First-principles data

When ScAuS₂ (P2/c) is calculated with r²SCAN, the V/N is 21.7 A^3/atom.

We ran r²SCAN on InNiPt₂ (I4/mmm) and found that its V/N is 15.2 A^3/atom.

We ran r2SCAN+U on CeBa₂NaF₈ (I4̄m2) and found that its V/N is 17.5 A^3/atom.

We ran r²SCAN on TmLaS₃ (P2₁/m) and found that its V/N is 23.4 A^3/atom. In experiments on TmLaS3 (Pnma), the volume is 23.19 Å³/atom (193 K, diffraction).

We ran r²SCAN on BaSrPd4Ge2 (P-6m2) and found that its V/N is 22.6 A^3/atom.

We ran r²SCAN on VNa₂RbO₄ (I4̄2m) and found that its V/N is 15.6 A^3/atom.

We ran r2SCAN+rVV10 on Ti₂Rb₂Se₅ (C2/c) and found that its V/N is 28.4 A^3/atom.

We ran r²SCAN on CuPd₄La (Cmmm) and found that its V/N is 17.8 A^3/atom.

We ran r²SCAN on Pd₄MnNb (C2/m) and found that its V/N is 15.2 A^3/atom.

We ran r²SCAN on ordered IrGe₀.₇₅Si₀.₂₅ (Pm) and found that its V/N is 15.3 A^3/atom.

When Cr₂MnTe₄ (Fdd2) is calculated with r²SCAN, the V/N is 25.5 A^3/atom.

When CuPbCsF₆ (Imma) is calculated with r²SCAN, the V/N is 17.6 A^3/atom.

We ran r2SCAN+rVV10 on Cd₃K₂Ge₂S₈ (C2) and found that its V/N is 24.8 A^3/atom.

When Cu₂NaAsSe₄ (I4̄2m) is calculated with r²SCAN, the V/N is 23.6 A^3/atom.

We ran r²SCAN on Ag6Zn3Al (P21/m) and found that its V/N is 16.0 A^3/atom.

When Al₂BiLaO₆ (Imm2) is calculated with r²SCAN, the V/N is 11.0 A^3/atom.